Simulation summary

GaScN<sub>2</sub> (No. 156), lattice parameters set to GaAlN<sub>2</sub> values by MACE-MPA-0 (machine-learned potential) → lowest optical phonon at the zone centre (negative if imaginary) 107.5 cm⁻¹
CdH<sub>2</sub>O<sub>2</sub>, 2D sheet by DFT-PBEsol → electron affinity 2.06 eV
wurtzite MgO by DFT-PBEsol → density 2.828 g/cm³, mean distance to the nearest neighbour 1.974 Å, lattice constant a 3.301 Å, lattice constant c 5.017 Å, mean distance from the Mg site to its 4 nearest neighbours 1.979 Å; vs experiment: MgO (magnesia, Fm-3m): density = 3.58 g/cm³
ScAlN<sub>2</sub> (No. 123), biaxially strained by -1% in the (110) plane by r2SCANh → theoretical smallest direct gap 1.802 eV
CaPtO3 (Cmcm) by SevenNet-0 (machine-learned potential) → volume 11.8 Å³/atom; vs experiment: volume = 11.40 Å³/atom (diffraction)
NaBaZrBiO<sub>6</sub> (No. 216), biaxially strained by -1.2% in the (001) plane by DFT-PBE (remark: doubtful) → hole mass (harmonic mean over directions) 1.464 m_e
TaNbO<sub>5</sub> (No. 63) by DFT-PBE → volume 19.2 Å³/atom
cubic SrTiO3 (Pm-3m), -1% uniaxial strain along [001] by GW (G0W0 from PBE) → theoretical smallest direct gap 3.667 eV; vs experiment: unstrained SrTiO3 (cubic perovskite, Pm-3m): smallest direct gap = 3.75 eV